First-principles data

Calculations on VSn2PtS8 in P-3m1, #164 with HSE06 hybrid DFT yield a magnetic moment of 0.1 Bohr magnetons per atom. With HSE06 hybrid DFT, we obtain for ErAuAg in I4mm, #107 a magnetic moment of 1.0 Bohr magnetons per atom. Calculations on Fe2InGa3Se8 in C2, #5 (spins ferromagnetic) with GGA-PBEsol yield a magnetic moment of 0.6 Bohr magnetons per atom. Calculations on HfTi2Cr2N5 in R3m, #160 (-3.6% biaxial strain in the (10-10) plane, other dimensions held) with GGA-PBEsol yield a magnetic moment of 0.4 Bohr magnetons per atom. Calculations on Mn2Pd3Au3 in Pmmm, #47 with vdW-DF-cx yield a magnetic moment of 1.1 Bohr magnetons per atom. With r²SCAN+SOC, we obtain for V2Pt2Se5Te3 in P3m1, #156 a magnetic moment of 0.2 Bohr magnetons per atom. Calculations on Mn4Fe3Ni in P-4m2, #115 with optB88-vdW yield a magnetic moment of 0.2 Bohr magnetons per atom. With WC, we obtain for BaInVF6 in P3m1 (spins 120° spiral) a magnetic moment of 0.0 Bohr magnetons per atom. Calculations on VCdBr4 in C2/m, #12 (spins 120° spiral) with PBEsol+U yield a magnetic moment of 0.0 Bohr magnetons per atom. As measured, Co2B (Al2Cu type, I4/mcm) has a saturation moment per atom of 0.507 μB (bulk magnetic measurements). Calculations on Co2B in Pnma, #62 with r2SCAN meta-GGA yield a magnetic moment of 0.7 Bohr magnetons per atom. With GGA-PBEsol, we obtain for Mg2IrO4 in P2/m, #10 a magnetic moment of 0.0 Bohr magnetons per atom. Calculations on ErLi2Au3 in P4/mmm, #123 with MS-B86bl (remark: not the ground state; doubtful: the cell isn't fully relaxed) yield a magnetic moment of 0.4 Bohr magnetons per atom. Calculations on V2CoNiSi2 in P-4m2 with GGA-PBEsol (remark: doubtful) yield a magnetic moment of 0.1 Bohr magnetons per atom. Calculations on Fe2MnPt in Fm-3m, #225 with DFT-LDA yield a magnetic moment of 2.2 Bohr magnetons per atom. In experiments on Fe (bcc, Im-3m), the saturation moment per atom is 2.2 μB. With MS-B86bl, we obtain for bcc Fe in Im-3m, #229 (spins parallel) a magnetic moment of 2.2 Bohr magnetons per atom. With WC, we obtain for Fe9Pt in P-6m2, #187 (on the lattice of Ru9Pt) a magnetic moment of 2.5 Bohr magnetons per atom. With PBEsol+SOC, we obtain for L12 UIn3 (remark: not the ground state) a magnetic moment of 0.6 Bohr magnetons per atom. Calculations on ZrNbV2N4 in P4/mmm, #123 with r2SCAN meta-GGA yield a magnetic moment of 0.5 Bohr magnetons per atom. Calculations on CuMoO4 in P2/c, #13 with HSE06 hybrid DFT yield a magnetic moment of 0.2 Bohr magnetons per atom. Calculations on C10H14FeN4O12 in P-1 (at 8 GPa) with TASK yield a magnetic moment of 0.1 Bohr magnetons per atom. Calculations on Ba2WCuO6 in I4/mmm, #139 with GGA-PBEsol yield a magnetic moment of 0.1 Bohr magnetons per atom. Experimentally, unstrained Ni (fcc, Fm-3m) has a saturation moment per atom of 0.604 μB. Calculations on fcc Ni (+1% biaxial strain in the (110) plane) with DFT-LDA yield a magnetic moment of 0.6 Bohr magnetons per atom. With TASK, we obtain for Cd5NiO6 in P31m, #157 a magnetic moment of 0.2 Bohr magnetons per atom. With r2SCAN meta-GGA, we obtain for ZrCrSi4C6 in Pmm2, #25 a magnetic moment of 0.2 Bohr magnetons per atom.